Formula	Space group	Case	observed	Theory	Remark	Result
BeZnSi2N4	Pc, #7	-	-	HSE06+D3	-	calculated band gap 6.24 eV
Zn3Rb2O4	C2/c, #15	(010) slab	-	r2SCAN meta-GGA	-	surface energy 0.47 J/m²
Co6FeMn	Amm2, #38	-	-	r²SCAN+rVV10	-	density 8.57 g/cm³; energy above competing phases 11 meV/atom; cohesive energy 4.90 eV/atom; states at Fermi level 0.69 per eV per atom
BaSnB2O6	R-3, #148	-	-	HSE06 hybrid DFT	-	least vertical distance from the electrons' band to the next, near its edge, in HSE06, up to 5 eV 2.14 eV
ordered Mg0.8Zn0.2O	C2/m, #12	-	-	r²SCAN+rVV10	-	hole hopping barrier 0.17 eV
Sn2AgTe3	Immm, #71	-	-	r²SCAN+rVV10	-	density 7.04 g/cm³; energy above competing phases 14 meV/atom; cohesive energy 3.16 eV/atom; states at Fermi level 0.34 per eV per atom
WNb4Si3	I4/mcm, #140	(111) slab	-	r2SCAN meta-GGA	-	work function 4.26 eV
L12 Ga3Sc	-	(111) slab	-	RPBE	-	adsorption energy of H by RPBE 0.11 eV; adsorption energy of OH by RPBE -0.55 eV; adsorption energy of H less that of OH by RPBE 0.66 eV
In2Sr3P4	Pnnm, #58	-	density 4.28 g/cm³ (orthorhombic, X-ray density)	r²SCAN+rVV10	-	density 4.27 g/cm³; energy above competing phases -12 meV/atom; cohesive energy 3.84 eV/atom
La3Zn11	Immm	(100) surface	-	r²SCAN+rVV10	-	work function 3.85 eV
PbFCl-type LaSeF	P4/nmm	-	-	r2SCAN meta-GGA	-	volume 20.6 Å³ per atom
Y6Sb5Te	C2/m	-	-	r²SCAN+rVV10	-	volume 29.5 Å³ per atom
InNi3	Pm-3m, #221	(211) slab	-	r2SCAN meta-GGA	-	surface energy 1.72 J/m²
ScYCaO4	Pnma, #62	(001) slab	-	r2SCAN meta-GGA	-	surface energy 1.05 J/m²
CaMo2O4	Fd-3m	-	-	the RPA on the spins' coupling (on r²SCAN+U's orbitals)	-	lead of parallel spins by the RPA -139 meV per magnetic atom
Pd3Fe2	Cmcm, #63	neutral Fe vacancy (V(Fe)), Fe-rich conditions	-	r2SCAN meta-GGA	-	formation energy 1.24 eV
Al7Cu4SiO16	P2/m, #10	-	-	r²SCAN+U	-	density 4.60 g/cm³; energy above competing phases 77 meV/atom; states at Fermi level 0.25 per eV per atom
Al2CoY	Cmcm, #63	-	-	phonons alone in r²SCAN, at 300 K	-	mean free path of electrons at 300 K in r2SCAN 4.0 nm
perovskite ZrCaS3	Pnma, #62	neutral S vacancy (V(S))	-	r2SCAN meta-GGA	unsure	change of the net moment by a vacancy 0.00 μB
wurtzite-kesterite ZnCu2SiS4	-	-	-	HSE06 with spin-orbit coupling where it matters, at 300 K	-	density-of-states mass of the holes in HSE06 2.01 mₑ
Hg2AlB3C16N16	P3m1, #156	-	-	HSE06+D3	-	magnetic moment 0.00 μB per atom
Al2ZnSe4	I-4, #82	-	band gap 3.52 eV (13 K, optical energy gap)	HSE06 hybrid DFT	-	calculated least direct gap 3.30 eV
ordered ZnTe0.5S0.5	I-42d, #122	-	ZnTe0.5S0.5 (alloy): band gap 2.36 eV	r²SCAN+rVV10	-	calculated band gap 2.02 eV
Ca3Pt4Al7	I4/mmm	-	-	r2SCAN meta-GGA	-	volume 19.1 Å³ per atom
CdTiB2O6	R-3, #148	neutral O vacancy (V(O)), O-rich conditions	-	HSE06 hybrid DFT	-	formation energy 5.93 eV
InSbTe3	P21/m, #11	-	-	r²SCANh	-	calculated least direct gap 0.29 eV; density 6.15 g/cm³; energy above competing phases 34 meV/atom
InCu2Te3	Cc, #9	(110) slab	-	r²SCAN+rVV10	-	surface energy 0.50 J/m²
CaRh2O4	Pnma	-	-	a learned potential, on slabs that it relaxed and DFT didn't	-	mean surface energy of the equilibrium shape, from slabs that a learned potential relaxed and DFT didn't 2.17 J/m²; share of the equilibrium shape on its main form of face, from slabs that a learned potential relaxed and DFT didn't 20 %; flatness of the equilibrium shape, from slabs that a learned potential relaxed and DFT didn't 1.04; elongation of the equilibrium shape, from slabs that a learned potential relaxed and DFT didn't 1.06; sphericity of the equilibrium shape, from slabs that a learned potential relaxed and DFT didn't 0.951
orthorhombic Y2W3O12	Pbcn	-	-	r2SCAN meta-GGA	-	bulk modulus 34 GPa
OsHo6O12	R-3, #148	-	-	r²SCAN+rVV10	-	electrons' distance to the next band at their edge 4.21 eV; holes' least distance to the next band, among the states near their edge 0.10 eV; hole mass in the lightest direction 4.48 mₑ; hole mass in the heaviest direction 4.69 mₑ; distance from the holes' edge to the other spin's 1.01 eV; holes' distance to the next band at their edge 0.30 eV
Ni15CrSb4	P21/m, #11	-	-	r2SCAN meta-GGA	-	formation energy -0.06 eV per atom
Ag4AlIr3(SO4)8	C2/m	-	-	HSE06 hybrid DFT	-	formation energy -1.20 eV per atom